DFT results

| formula | space group | system | experimental value | theory | remark | result |
|---|---|---|---|---|---|---|
| tetragonal Li2MgSiTe4 | I-42m, #121 | - | - | r2SCAN | - | formation energy -0.7 eV atom⁻¹ |
| orthorhombic Zn2Pb3Se2Te3 | Imm2, #44 | - | - | PET-OMat-S (machine-learned potential) | - | volume per atom 36 Å3/atom |
| Pt5InGe | P4/mmm | -1.5% biaxial strain in the (001) plane | - | r2SCAN | - | volume per atom 16 Å3/atom |
| Fe2Pd3Ni3 | Pmmm | -3% biaxial strain in the (001) plane, other dimensions held | - | PBEsol | - | energy difference ΔE with respect to the unstrained lattice 35.41 meV per atom; direction-averaged in-plane stress σip (positive for tension) -16.20 GPa |
| orthorhombic InZr6Hf | Amm2, #38 | uniaxial strain ε = -0.8% along [001] | - | HSE12s | - | density of electronic states g(E) within roughly 0.4 eV on either side of the Fermi level 0.995 states/eV per atom |
| CaInAsSe | R3m | - | - | HSE06 | - | calculated smallest direct gap 1.036 eV |
| rhombohedral Rh5AgNi | R3m, #160 | fixed NiAgCu5 cell | - | PBEsol | - | density of electronic states g(E) within roughly 0.2 eV on either side of the Fermi level 1.097 states/eV per atom |
| cubic AlNi7 | Fm-3m, #225 | - | - | OFR2 | - | total magnetic moment per atom 0.4 μB/atom |
| orthorhombic NbCs3O4 | Imm2, #44 | - | - | r2SCAN | - | volume per atom 26 Å3/atom |
| trigonal TlHgCsCl6 | P312, #149 | - | - | r2SCAN | - | electron effective mass m* 1.03 mₑ |
| tetragonal SnNbTiHf | P4mm, #99 | biaxially strained by +1.6% in the (001) plane | - | PET-OMAD-S (machine-learned potential) | - | volume per atom 19 Å3/atom |
| triclinic GaMgBSe2STe | P1, #1 | - | - | HSE06 | doubtful | electron effective mass m* 0.24 mₑ |
| tetragonal Zn2HgCdS4 | I-42m, #121 | uniaxial strain ε = -1% along [001] | - | Stillinger-Weber (force field) | - | energy difference ΔE with respect to the unstrained lattice 0.479 meV per atom; uniaxial tensile stress (negative in compression) -0.680 GPa |
| Au2Co2TeO6 | C2/m | +1.5% biaxial strain in the (010) plane | - | r2SCAN | - | largest on-site spin moment 2.670 μB; direction-averaged in-plane stress σip (positive for tension) 3.328 GPa |
| ZrMnGe | I4/mmm | - | - | BEEF-vdW | - | total magnetic moment per atom 0.7 μB/atom |
| rhombohedral TaKO3 | R-3, #148 | - | TaKO3 (cubic perovskite, Pm-3m): density 7.012 g/cm³ | HSE06 | - | crystallographic density Dx 5.788 g/cm^3; average nearest-neighbor distance 2.080 angstrom; unit-cell edge length a 5.440 angstrom; c-axis length 18.00 angstrom; minimum distance from Ta to any other atom 1.937 angstrom |
| WMo11 | Immm | - | - | rMS-RPBEl | - | density of electronic states g(E) within roughly 0.4 eV on either side of the Fermi level 0.606 states/eV per atom |
| rhombohedral Cu6Ag | R-3m, #166 | - | - | r2SCAN | - | crystallographic density Dx 9.366 g/cm^3; average nearest-neighbor distance 2.452 angstrom; unit-cell edge length a 4.111 angstrom; c-axis length 17.78 angstrom; Ag-site bond length averaged over the 8 nearest neighbours 2.559 angstrom |
| tetragonal Sn3Cd2MgO6 | P4mm, #99 | - | - | rev-vdW-DF2 | - | formation energy -1.3 eV atom⁻¹ |
| rhombohedral GaLi2Ba | R-3m, #166 | - | - | PET-OMAD-S (machine-learned potential) | - | volume per atom 26 Å3/atom |
| BaAg2GeSSe3 | Cm | - | - | HSE06 | - | volume per atom 26 Å3/atom |
| CsOsF6 | R-3m | +0.5% uniaxial strain along [1-100] | - | TPSS | - | largest on-site spin moment 1.408 μB |
| tetragonal NiCoCaSi2 | I-4m2, #119 | fixed CaCoNiGe2 cell | - | r2SCAN | - | total magnetic moment per atom 0.2 μB/atom |
| rhombohedral PuO | R-3m, #166 | uniaxial strain ε = +0.8% along [1-100] | - | HSE06 | doubtful: the cells may be in different spin or electronic states, so their differences needn't come from the stated change | density of electronic states g(E) within roughly 0.4 eV on either side of the Fermi level 0.233 states/eV per atom; largest on-site spin moment 4.496 μB |
| MoAu3 | R-3m | - | - | TM | doubtful | density of electronic states g(E) within roughly 0.2 eV on either side of the Fermi level 0.669 states/eV per atom |
| tetragonal CO2 | P4_2/mnm, #136 | 4 GPa | CO2 (Pa-3) at ambient pressure: volume 14.82 Å³/atom (150 K, diffraction) | LDA | - | volume per atom 10 Å3/atom |
| C6H8Cl6Cu2N4 | P-1 | - | - | M11 | not the ground state | total magnetic moment per atom 0.1 μB/atom |
| monoclinic Pb7SnSe4Te4 | Pm, #6 | biaxially strained by -1.6% in the (010) plane | - | r2SCAN+rVV10 | - | unit-cell edge length a 8.779 angstrom; lattice parameter b 4.506 angstrom; c-axis length 13.15 angstrom; crystallographic density Dx 8.091 g/cm^3; average nearest-neighbor distance 3.071 angstrom; distance from tin to the closest atom in its first coordination shell 3.000 angstrom |
| tetragonal Pt7Mn | I4/mmm, #139 | uniaxial strain ε = +1% along [110] | - | PET-OMat-S (machine-learned potential) | - | energy difference ΔE with respect to the unstrained lattice 0.867 meV per atom; uniaxial tensile stress (negative in compression) 1.734 GPa |
| orthorhombic GaScGe | Cmcm, #63 | fixed ScSiGe cell | - | SOGGA | - | density of electronic states g(E) within roughly 0.2 eV on either side of the Fermi level 0.389 states/eV per atom |
| CaLaMg | I4mm | - | - | PBEsol | - | density of electronic states g(E) within roughly 0.2 eV on either side of the Fermi level 1.128 states/eV per atom; average Fermi velocity 2.434 10⁵ m/s; G_Hill 13.69 GPa; VRH-averaged elastic modulus E 35.17 GPa; elastic modulus C11 40.71 GPa; elastic modulus C12 13.69 GPa |
| triclinic C6H6In2F2O4 | P-1, #2 | - | - | rVV10 | - | formation energy -0.7 eV atom⁻¹ |